DFT results

With PET-MAD-S 1.6 (machine-learned potential), we obtain for trigonal SnGe7Si4 (P3m1) an elastic constant C44 of 34.71 GPa.

With PET-OMat-S (machine-learned potential), we obtain for tetragonal Fe2PtNi5 (P4/mmm) an elastic constant C44 of 130.4 GPa.

With PET-OMat-S (machine-learned potential), we obtain for trigonal WSiC2 (P3m1) an elastic constant C44 of 63.91 GPa, a Poisson's ratio (Hill average) of 0.336, a longitudinal speed of sound in a polycrystal of 6.231 km/s, a transverse speed of sound in a polycrystal of 3.100 km/s and an elastic Debye temperature of 455.8 K.

With EAM (force field), we obtain for NiCu2Al (R-3m) an elastic constant C44 of 20.33 GPa, a Poisson's ratio (Hill average) of 0.344, a longitudinal speed of sound in a polycrystal of 4.045 km/s, a transverse speed of sound in a polycrystal of 1.974 km/s and an elastic Debye temperature of 282.5 K.

With SevenNet-0 (machine-learned potential), we obtain for rhombohedral IrCo3GeSi3 (R3) an elastic constant C44 of 63.02 GPa, a Poisson's ratio (Hill average) of 0.351, a longitudinal speed of sound in a polycrystal of 5.387 km/s, a transverse speed of sound in a polycrystal of 2.580 km/s and an elastic Debye temperature of 377.1 K.

Calculations on trigonal Sn3S2Se (P-3m1) with PET-OMat-S (machine-learned potential) yield an elastic constant C44 of 41.11 GPa, a Poisson's ratio (Hill average) of 0.304, a longitudinal speed of sound in a polycrystal of 3.989 km/s, a transverse speed of sound in a polycrystal of 2.116 km/s and an elastic Debye temperature of 238.0 K.

With WC, we obtain for half-Heusler TaFeSb an elastic constant C44 of 80.35 GPa, a Poisson's ratio (Hill average) of 0.288, a longitudinal speed of sound in a polycrystal of 5.234 km/s, a transverse speed of sound in a polycrystal of 2.857 km/s and an elastic Debye temperature of 368.4 K.

Calculations on trigonal NbHf2C2N (P3m1) with MACE-MPA-0 (machine-learned potential) yield an elastic constant C44 of 183.4 GPa, a Poisson's ratio (Hill average) of 0.242, a longitudinal speed of sound in a polycrystal of 6.717 km/s, a transverse speed of sound in a polycrystal of 3.920 km/s and an elastic Debye temperature of 566.8 K.

Calculations on 2H-Ag with SevenNet-0 (machine-learned potential) yield an elastic constant C44 of 15.82 GPa, a Poisson's ratio (Hill average) of 0.408, a longitudinal speed of sound in a polycrystal of 3.403 km/s, a transverse speed of sound in a polycrystal of 1.340 km/s and an elastic Debye temperature of 172.2 K. As measured, Ag (Fm-3m) has a transverse speed of sound of 1660 m/s and a Debye temperature of 214 K (from elastic constants). As measured, Ag (fcc, Fm-3m) has a Poisson's ratio of 0.37 (298 K). As measured, Ag (phase not stated) has a longitudinal speed of sound of 3.65 km/s (bulk (plate) velocity).

With PET-MAD-S 1.6 (machine-learned potential), we obtain for TaNbN2 (P3m1) an elastic constant C44 of 43.75 GPa, a Poisson's ratio (Hill average) of 0.380, a longitudinal speed of sound in a polycrystal of 5.775 km/s, a transverse speed of sound in a polycrystal of 2.540 km/s and an elastic Debye temperature of 363.5 K.

Calculations on cubic NbN (Fm-3m) with LDA (remark: doubtful: the cell's symmetry or starting geometry may have kept it from a lower structure) yield an elastic constant C44 of 86.01 GPa. In experiments on it, the C44 is 117 GPa (295 K, neutron scattering).

With PET-OMAD-S (machine-learned potential), we obtain for Al3PAs2 (I-4m2) an elastic constant C44 of 48.95 GPa, a Poisson's ratio (Hill average) of 0.279, a Vickers hardness (empirical estimate) of 5.634 GPa, a longitudinal speed of sound in a polycrystal of 6.087 km/s, a transverse speed of sound in a polycrystal of 3.369 km/s and an elastic Debye temperature of 398.6 K.

Calculations on rhombohedral InAlO3 (R3c) with SevenNet-0 (machine-learned potential) yield an elastic constant C44 of 71.95 GPa.

Calculations on trigonal MgCdZn2O4 (P3m1) with MACE-MPA-0 (machine-learned potential) yield an elastic constant C44 of 25.12 GPa, a Poisson's ratio (Hill average) of 0.371, a longitudinal speed of sound in a polycrystal of 5.393 km/s, a transverse speed of sound in a polycrystal of 2.443 km/s and an elastic Debye temperature of 345.3 K.

With PET-OMat-S (machine-learned potential), we obtain for hexagonal Mn6PtAl2 (P-62m) an elastic constant C44 of 20.44 GPa, a Poisson's ratio (Hill average) of 0.195, a longitudinal speed of sound in a polycrystal of 3.596 km/s, a transverse speed of sound in a polycrystal of 2.214 km/s and an elastic Debye temperature of 307.1 K.

Calculations on rhombohedral HfZrNO (R3m) with MACE-MPA-0 (machine-learned potential) yield an elastic constant C44 of 66.54 GPa, a Poisson's ratio (Hill average) of 0.355, a longitudinal speed of sound in a polycrystal of 5.566 km/s, a transverse speed of sound in a polycrystal of 2.639 km/s and an elastic Debye temperature of 382.6 K.